First-principles data

formula  space group  system  method  V/N [Å³/atom]  lab value
TaNbN2  P3m1  -  GGA-PBEsol  12.8  -
LiAlTe2  R3m  -  LAK  31.0  -
Ti5S8  C2/m, #12  -  GGA-PBE  18.3  -
ScBiO3  R3c, #161  under an applied pressure of 5 GPa  GGA-PBEsol  12.9  ScBiO3 (C2) at ambient pressure: volume 13.73 Å³/atom (diffraction)